First-principles data

Q: What does DFT (PBE) give for zinc-blende CdS (F-43m)?
A: The volume is 26.1 Å3/atom.
When CdS (F-43m) is measured, the volume is 24.81 Å³/atom (diffraction).